{"compound": "RuPtF6", "space_group": "R-3", "method": "DFT (r2SCAN)", "volume [Å³ per atom]": 13}
{"compound": "Ta2VO6", "space_group": "P42/mnm", "method": "r²SCAN+U", "volume [Å³ per atom]": 12, "experiment": "volume = 11.05 Å³/atom (diffraction)"}
{"compound": "MnYGe", "space_group": "Pnma", "method": "DFT (r2SCAN)", "volume [Å³ per atom]": 20, "experiment": "volume = 19.69 Å³/atom (diffraction)"}
{"compound": "S2O3F4", "space_group": "P-1", "method": "r²SCAN+D4", "volume [Å³ per atom]": 14}
{"compound": "MoCs3F6", "space_group": "P-31c", "method": "DFT-PBE", "volume [Å³ per atom]": 26}
{"compound": "CoLaSi", "space_group": "P4/nmm", "method": "DFT (r2SCAN)", "volume [Å³ per atom]": 20}
{"compound": "HfBaTe3", "space_group": "P63mc", "method": "HSEsol", "volume [Å³ per atom]": 34}
{"compound": "Th2NiC2", "space_group": "I4/mmm", "method": "DFT (r2SCAN)", "volume [Å³ per atom]": 17}
{"compound": "CaMg2N2", "space_group": "P-3m1", "method": "r²SCANh", "volume [Å³ per atom]": 13}
{"compound": "orthorhombic V2C", "method": "DFT (r2SCAN)", "volume [Å³ per atom]": 11, "experiment": "volume = 10.99 Å³/atom (diffraction)"}
{"compound": "LiBaP", "space_group": "P-6m2", "method": "DFT-PBE", "volume [Å³ per atom]": 25}
{"compound": "MnCl2", "space_group": "I-42d", "method": "r²SCAN+U", "volume [Å³ per atom]": 28}
{"compound": "Al7Cu2Ce", "space_group": "Amm2", "method": "DFT-PBE", "volume [Å³ per atom]": 17}
{"compound": "Fe3YBa2O8", "space_group": "P4/mmm", "method": "DFT (r2SCAN)", "volume [Å³ per atom]": 13}
{"compound": "Zn4Pd3", "space_group": "I4/mmm", "method": "DFT (r2SCAN)", "volume [Å³ per atom]": 14}
{"compound": "RbCuO", "space_group": "I4/mmm", "method": "DFT-PBE", "volume [Å³ per atom]": 23, "experiment": "volume = 22.04 Å³/atom (diffraction)"}
{"compound": "Nb3Ba2O9", "space_group": "P-3m1", "method": "DFT (r2SCAN)", "volume [Å³ per atom]": 14}
{"compound": "LuCsSiS4", "space_group": "P212121", "method": "HSEsol", "volume [Å³ per atom]": 26}
{"compound": "Cs2SO4", "space_group": "Pnma", "method": "r²SCAN0", "volume [Å³ per atom]": 20, "experiment": "volume = 20.00 Å³/atom (diffraction)"}
{"compound": "InSb", "space_group": "Cmcm", "method": "DFT (r2SCAN)", "volume [Å³ per atom]": 29, "experiment": "InSb (F-43m): volume = 33.98 Å³/atom (diffraction)"}
{"compound": "Mn5Na5P4N", "space_group": "P-1", "method": "DFT (r2SCAN)", "volume [Å³ per atom]": 18}
{"compound": "CoBiRa2O6", "space_group": "I4/mmm", "method": "r²SCAN+U", "volume [Å³ per atom]": 15}
{"compound": "P4S14", "space_group": "P1", "method": "r²SCAN+D4", "volume [Å³ per atom]": 28}
{"compound": "Ca3N2", "space_group": "F-43m", "method": "DFT (r2SCAN)", "volume [Å³ per atom]": 19}
{"compound": "Be2CaAs2", "space_group": "P-3m1", "method": "DFT (r2SCAN)", "volume [Å³ per atom]": 18}
{"compound": "PtHfSi", "space_group": "Pnma", "method": "DFT (r2SCAN)", "volume [Å³ per atom]": 16, "experiment": "volume = 15.91 Å³/atom (diffraction)"}
{"compound": "NbBaCsO4", "space_group": "Cmcm", "method": "DFT-PBE", "volume [Å³ per atom]": 22}
{"compound": "Al3Sc4FeO12", "space_group": "P-6m2", "method": "r²SCAN+U", "volume [Å³ per atom]": 11}
{"compound": "Cu2AgCsSe2", "space_group": "P-31m", "method": "DFT-PBE", "volume [Å³ per atom]": 33}
{"compound": "Ba2Fe2Al2H13", "space_group": "P-6", "method": "DFT (r2SCAN)", "volume [Å³ per atom]": 10}
{"compound": "Co2MgO4", "space_group": "Imma", "method": "DFT (r2SCAN)", "volume [Å³ per atom]": 10}
{"compound": "perovskite VNaF3", "method": "DFT (r2SCAN)", "volume [Å³ per atom]": 12}